{"formula": "hexagonal close-packed aluminum", "xc": "WC", "V/N [Å³/atom]": 16.4, "lab value": "Al (Fm-3m): volume 16.41 Å³/atom (diffraction)"}
{"formula": "tetragonal Mg3SnSe4", "sg": "I-42m", "xc": "DFT-PBEsol", "single-crystal elastic constant C44 [GPa]": -4.78}
{"formula": "rhombohedral ordered In0.25Ga0.75P0.25As0.75", "sg": "R3m", "case": "uniaxially strained by +3% along [1-100]", "xc": "GFN1-xTB (tight binding)", "elastic strain energy [meV atom⁻¹]": 5.069, "uniaxial stress (tension positive) [GPa]": 2.279}
{"formula": "orthorhombic ordered Ta3Te1.5S0.5", "sg": "Amm2", "case": "[010] axis strained by -3%, remaining dimensions unchanged", "xc": "HISS+SOC", "DOS near EF (about ±0.2 eV) [states/eV per atom]": 0.419}
{"formula": "trigonal MgRh3In2", "sg": "P-3m1", "xc": "DFT-r2SCAN", "formation energy [eV per atom]": -0.60}
{"formula": "ZrPtPd2", "sg": "P4/mmm", "xc": "MACE-MPA-0 (machine-learned potential)", "formation energy [eV per atom]": -0.89}
{"formula": "tetragonal MgPd2Ag", "sg": "P4/mmm", "xc": "DFT-r2SCAN", "product of resistivity and electron mean free path in the ab plane [10⁻¹⁶ Ω m²]": 14.15, "c-axis resistivity scaling figure of merit (ρ0λ) [10⁻¹⁶ Ω m²]": 13.06}
{"formula": "monoclinic PtS2Cl2", "sg": "C2/m", "case": "uniaxially strained by +0.8% along [010]", "xc": "vdW-DF-cx", "lowest Γ-point phonon frequency excluding acoustic modes (imaginary reported as negative) [cm^-1]": 105.6}
{"formula": "monoclinic CaInGe", "sg": "C2/m", "xc": "DFT-HSE06", "DOS near EF (about ±0.2 eV) [states/eV per atom]": 0.231}
{"formula": "W3NbC4", "sg": "P-6m2", "xc": "DFT-HSE06", "remark": "doubtful: it includes the strain energy of another functional's geometry", "formation energy [eV per atom]": -0.21}
{"formula": "tetragonal silver(I,III) oxide (AgO)", "sg": "I41/a", "xc": "TASK", "theoretical minimum direct band gap [eV]": 0.483}
{"formula": "rhombohedral SrCaNBr", "sg": "R-3m", "xc": "DFT-HSE06", "theoretical minimum direct band gap [eV]": 3.235}
{"formula": "Ag2Ga2S3Te", "sg": "C2", "case": "+3% biaxial strain in the (001) plane, other dimensions held", "xc": "DFT-HSE06", "average nearest-neighbor distance [Å]": 2.442, "smallest first-neighbour distance of tellurium [Å]": 2.624, "longest Te–neighbour distance in the first coordination sphere [Å]": 2.810}
{"formula": "tetragonal Hf2ZrAl", "sg": "P4/mmm", "xc": "rev-vdW-DF2", "theoretical E_gap [eV]": 0.00}
{"formula": "chi-WCo3", "case": "uniaxially strained by -1% along [0001]", "xc": "DFT-r2SCAN", "DOS near EF (about ±0.2 eV) [states/eV per atom]": 0.615, "spin polarization near the Fermi level [%]": 18.74, "max. atomic spin moment ms [Bohr magnetons]": 0.675, "elastic strain energy [meV atom⁻¹]": 1.661, "uniaxial stress (tension positive) [GPa]": -3.769}
{"formula": "Mg5ZnSe6", "sg": "Cm", "xc": "DFT-PBEsol", "formation energy [eV per atom]": -1.12}
{"formula": "cubic Zr3SnO", "sg": "Pm-3m", "xc": "SCAN+rVV10", "formation energy [eV per atom]": -1.37}
{"formula": "B19 WIr", "sg": "Pmma", "xc": "DFT-r2SCAN", "remark": "without LO-TO splitting", "ω_max(Γ) [cm^-1]": 185}
{"formula": "cubic Ti6PdPb", "sg": "Pm-3", "xc": "DFT-r2SCAN", "density [g/cc]": 7.264, "average nearest-neighbor distance [Å]": 2.577, "length of lattice vector a [Å]": 5.159, "average Pb-site bond length (12 nearest neighbors) [Å]": 2.908}
{"formula": "rhombohedral Ca2PtRh3", "sg": "R-3m", "xc": "DFT-PBEsol", "V/N [Å³/atom]": 17.5}
{"formula": "orthorhombic Al3BP2As2", "sg": "Pmm2", "xc": "SCAN", "remark": "doubtful: it includes the strain energy of another functional's geometry", "formation energy [eV per atom]": -0.40}
{"formula": "monoclinic In4AlN3Sb2", "sg": "Cm", "xc": "DFT-r2SCAN", "DOS near EF (about ±0.4 eV) [states/eV per atom]": 0.200}
{"formula": "Zn4SSeTe2", "sg": "Pmm2", "xc": "PET-MAD-S 1.6 (machine-learned potential)", "V/N [Å³/atom]": 20.5}
{"formula": "tetragonal copper(I) tetrachloroaluminate (CuAlCl4)", "sg": "I-4", "xc": "PET-OMat-S (machine-learned potential)", "maximum zone-centre vibrational frequency of the computational cell [cm^-1]": 485.9}